DFT results

Formula, Symmetry, Theory, Shear modulus [GPa], Young's modulus [GPa], experiment
YbNiSn, Pnma, r2SCAN, 34, 90, -
Ga2Mo3O12, P2/c, r2SCAN+U, 51, 136, -
Nb2WO8, Pmn2_1, r2SCAN, 60, 160, -
CaBi2O4, C2/m, r2SCAN+rVV10, 21, 53, -
Ti5TcO12, P-421m, r2SCAN, 112, 290, -
ThTa4S8, P6_3/mmc, r2SCAN, 51, 130, -
KYMgSeS2, R3m, r2SCAN, 24, 62, -
Cd3Zn7Cl16, P-1, r2SCAN+rVV10, 10, 26, -
WSi, P4/nmm, r2SCAN, 181, 440, -
Ni2Pd4Pt3, Cmmm, r2SCAN, 79, 212, -
α-ZnP2, P4_32_12, r2SCAN, 48, 118, "shear modulus = 39.3 GPa (single crystal, ultrasonic velocities)"
half-Heusler MgNiSb, -, r2SCAN, 49, 126, -